DFT results

* MgNiMnF6 in P21/c, (131) surface: r2SCAN+U surface energy σ 0.73 J/m2
* Li3LaBi2Te2O12 in I41/acd, temperature: 300: r2SCAN meta-GGA largest eigenvalue of κ_lat (r2SCAN, phonon BTE, T = 300 K) 1.02 W/(m K), average lattice thermal conductivity κL at 300 K without isotope scattering (Boltzmann transport equation, r2SCAN) 0.96 W/(m K), relative weight of four-phonon processes in the scattering of heat-conducting phonons at 300 K (r2SCAN Boltzmann transport) 17.9 %, thermal-conductivity-weighted median phonon mean free path at 300 K from r2SCAN BTE calculations 0.8 nm, κL along a at 300 K (BTE, r2SCAN) 0.93 W/(m K), κ_lat,b (300 K, BTE, r2SCAN) 0.93 W/(m K)
* Ag2MgGeTe4 (110) in I-4: r2SCAN+rVV10 surface energy σ 0.51 J/m2
* LiY2Mg2AlB12 in Pnma: r2SCAN meta-GGA total magnetic moment per atom 0.00 μB per atom
* W2Re2Al3 in I4/mmm: r2SCAN, Reuss's bound at 300 K BR (300 K, r2SCAN) 223.9 GPa
* Cd(ClO4)2 in P-3m1: HSE06 hybrid DFT calculated smallest direct gap 5.36 eV
* CuSc6N4 (001) in I4/mmm: r2SCAN meta-GGA surface energy σ 1.26 J/m2
* NaLiAg6Ni2Pd2O12 in R3: r2SCAN+U density ρ 7.00 g cm⁻³
* Ag3Pb2Ge3As6 in I-43m: r2SCAN meta-GGA volume per atom 23.6 A^3/atom
* Li2MgSe2 in P3m1: r2SCAN+rVV10 total magnetic moment per atom 0.00 μB per atom
* beryllium silicon nitride (BeSiN2) in Pmc21: r2SCAN meta-GGA volume per atom 8.3 A^3/atom [measured: BeSiN2 (Pna21): volume = 8.36 Å³/atom (diffraction)]
* ScW2C3 in P63/mcm: r2SCAN meta-GGA total magnetic moment per atom 0.00 μB per atom
* Bi6ZrTe5 in P-3m1: HSE06, intrinsic part, bands filled at 300 K spin Hall conductivity σSH from the HSE06 hybrid functional 203 ħ/e S/cm, SHC for spin along the spin-current direction (HSE06) 145 ħ/e S/cm
* orthorhombic CaHfO3 in Pnma: HSE06 hybrid DFT calculated smallest direct gap 6.15 eV, bandgap calculated with spin–orbit coupling (SOC) 6.09 eV, density ρ 6.96 g cm⁻³, energy above the convex hull of competing phases -34 meV/atom
* Y4NiRh2Pd (01-15) in R-3m, spin polarization neglected: DFT (PBEsol) work function Φ 3.23 eV
* Mg5Al6O14 in C2/m: r2SCAN meta-GGA density ρ 3.58 g cm⁻³, energy above the convex hull of competing phases 45 meV/atom, E_coh 5.96 eV per atom
* YIn11N12 in Cmc21: r2SCAN+rVV10 total magnetic moment per atom 0.00 μB per atom
* CaHgO2 in R-3m: r2SCAN, at 300 K with vibrations r2SCAN volume at 300 K including vibrational effects 17.45 A^3/atom
* V2WO6 in Pbcn: r2SCAN+U with independent particles and r2SCAN+U's gap, at long wavelengths zero-frequency birefringence at the independent-particle level 0.220, index of refraction n(λ → ∞) at the independent-particle level 2.86
* BaYbMg3F10 in P21/c: r2SCAN meta-GGA volume per atom 12.4 A^3/atom
* HfTa2Sb (112) in P42/mmc: r2SCAN meta-GGA work function Φ 3.66 eV
* ordered Cs2Te1.5S1.5 in P1: r2SCAN+rVV10 E_f -1.00 eV per atom
* Cs2RbAsTe3 in C2/c: r2SCAN+rVV10 E_f -0.92 eV per atom
* CdSnP8 in P-1: r2SCANh total magnetic moment per atom 0.00 μB per atom